First-principles data

As measured, BeO (P42/mnm) has a volume of 6.97 Å³/atom (diffraction). When beta-BeO is calculated with rSCAN, the volume is 7.1 Å³/atom.
We ran r²SCAN+rVV10 on As2S2Te (R3m) and found that its computed smallest direct gap is 0.954 eV.